1. Ba2YInTe5 (Cmc2_1): r2SCAN+rVV10 V/N 36.4 Å³ per atom [experiment: volume 35.49 Å³/atom (153 K, diffraction)]
2. BaAg2Ge2 (I4/mmm): DFT (r2SCAN) V/N 23.1 Å³ per atom [experiment: volume 22.42 Å³/atom (diffraction)]
3. A15 Ti3Au: DFT (r2SCAN) V/N 16.5 Å³ per atom [experiment: volume 16.54 Å³/atom (diffraction)]
4. Ba12SrAu7 (R-3): DFT (r2SCAN) V/N 47.6 Å³ per atom